Computed values

* YZrF6 in Fm-3m, cubic, +1.5% uniaxial strain along [110], other dimensions held: DFT-LDA density of states N(E) averaged over approximately EF ± 0.2 eV 0.914 states/eV per atom
* ScTiW4 in F-43m, on the lattice of ScTiFe4: AM05 density of states N(E) averaged over approximately EF ± 0.2 eV 0.516 states/eV per atom
* Bi2O2Te in I4/mmm, tetragonal, -1.6% biaxial strain in the (110) plane: GGA-PBEsol density of states N(E) averaged over approximately EF ± 0.2 eV 0.051 states/eV per atom, energy relative to the unstrained structure 5.113 meV per atom, average in-plane stress (σxx + σyy)/2 (tensile > 0) -2.676 GPa
* CoPt2NiSi2 in R3m, +1.5% biaxial strain in the (0001) plane: optB88-vdW density of states N(E) averaged over approximately EF ± 0.2 eV 0.369 states/eV per atom, energy relative to the unstrained structure 4.096 meV per atom, average in-plane stress (σxx + σyy)/2 (tensile > 0) 2.935 GPa
* Si3C in R3m, rhombohedral, at 5 GPa: vdW-DF2 density of states N(E) averaged over approximately EF ± 0.2 eV 0.098 states/eV per atom
* TaNbMoNi in F-43m, cubic: sX-LDA density of states N(E) averaged over approximately EF ± 0.2 eV 0.764 states/eV per atom, mean Fermi speed 4.515 10⁵ m/s
* WNi2Au in P4/mmm, on the lattice of WNi2Cu: r2SCAN+rVV10 density of states N(E) averaged over approximately EF ± 0.2 eV 0.503 states/eV per atom, mean Fermi speed 4.979 10⁵ m/s, directionally averaged bare plasma frequency 6.249 eV, ħω_p,ab 6.547 eV, intraband plasma frequency ωp (E ∥ c) 5.604 eV, bulk resistivity × MFP, directional mean 8.077 10⁻¹⁶ Ω m²
* GeIn2S2Te2 in R3m, rhombohedral: HISS density of states N(E) averaged over approximately EF ± 0.2 eV 0.211 states/eV per atom
* AgCu5 in P-62m, hexagonal: GGA-PBEsol density of states N(E) averaged over approximately EF ± 0.2 eV 0.318 states/eV per atom, Hill-averaged shear modulus GH 50.91 GPa, Hill-averaged Young's modulus 137.7 GPa, C11 225.7 GPa, C12 134.4 GPa, C13 103.1 GPa
* ZrTaRu2 in P4/mmm, tetragonal: r2SCAN+SOC density of states N(E) averaged over approximately EF ± 0.2 eV 0.769 states/eV per atom
* TiNbCN in I-4m2, tetragonal: GGA-PBEsol density of states N(E) averaged over approximately EF ± 0.2 eV 0.362 states/eV per atom, Hill-averaged shear modulus GH 207.4 GPa, Hill-averaged Young's modulus 508.1 GPa, C11 682.7 GPa, C12 124.0 GPa, C13 121.8 GPa; vs expt.: TiNbCN (alloy, Fm-3m): Young's modulus 460 GPa (sound velocity)
* In4Bi in P-3m1: BEEF-vdW density of states N(E) averaged over approximately EF ± 0.2 eV 0.474 states/eV per atom
* BaAuGaGe2 in I-4m2, tetragonal: AM05 density of states N(E) averaged over approximately EF ± 0.2 eV 0.279 states/eV per atom
* CuZrGe in I4/mmm, tetragonal, on the lattice of CuTiGe: r²SCAN density of states N(E) averaged over approximately EF ± 0.2 eV 0.260 states/eV per atom, bulk resistivity × MFP, directional mean 16.70 10⁻¹⁶ Ω m², resistivity–mean free path product in the basal plane 15.80 10⁻¹⁶ Ω m²
* Ir7Ga in Fm-3m, cubic: PBEsol+SOC density of states N(E) averaged over approximately EF ± 0.2 eV 0.867 states/eV per atom
* NbAu5 in Cmmm, orthorhombic, -0.8% uniaxial strain along [001]: GGA-PBEsol density of states N(E) averaged over approximately EF ± 0.2 eV 0.857 states/eV per atom, energy relative to the unstrained structure 0.081 meV per atom, longitudinal stress in uniaxial tension (+) or compression (−) -0.415 GPa
* CaRu2GeAs in I4mm, tetragonal, on the lattice of SrRu2GeAs: vdW-DF3-opt1 density of states N(E) averaged over approximately EF ± 0.2 eV 0.581 states/eV per atom
* SnSTe in P-3m1, trigonal: r2SCAN+rVV10 density of states N(E) averaged over approximately EF ± 0.2 eV 0.266 states/eV per atom
* ordered Ta0.5Nb0.5Co3 in Fm-3m, cubic, +3% biaxial strain in the (110) plane: AM05 density of states N(E) averaged over approximately EF ± 0.2 eV 1.146 states/eV per atom
* ordered Ge0.5Si2.5C in Pmm2, orthorhombic, +3.6% uniaxial strain along [100], other dimensions held: GGA-PBEsol density of states N(E) averaged over approximately EF ± 0.2 eV 0.101 states/eV per atom, energy relative to the unstrained structure 9.781 meV per atom, longitudinal stress in uniaxial tension (+) or compression (−) 6.462 GPa
* SrAuNiZn in R3m: HSE density of states N(E) averaged over approximately EF ± 0.2 eV 0.434 states/eV per atom, mean Fermi speed 6.384 10⁵ m/s
* W3Ir in Pm-3n, cubic: GGA-PBEsol density of states N(E) averaged over approximately EF ± 0.2 eV 0.945 states/eV per atom, Hill-averaged shear modulus GH 143.4 GPa, Hill-averaged Young's modulus 377.2 GPa, C11 650.5 GPa, C12 185.2 GPa, C44 102.6 GPa
* Y4NiCu3 in P4/mmm, tetragonal, on the lattice of Sc4NiCu3: HSE density of states N(E) averaged over approximately EF ± 0.2 eV 0.531 states/eV per atom
* SrGaSi in Pmmm, orthorhombic: HSE density of states N(E) averaged over approximately EF ± 0.2 eV 0.305 states/eV per atom, Hill-averaged shear modulus GH 45.42 GPa, Hill-averaged Young's modulus 107.5 GPa, Poisson's ratio (Hill) 0.183, vL (polycrystal) 5.237 km s⁻¹, polycrystalline shear wave velocity 3.261 km s⁻¹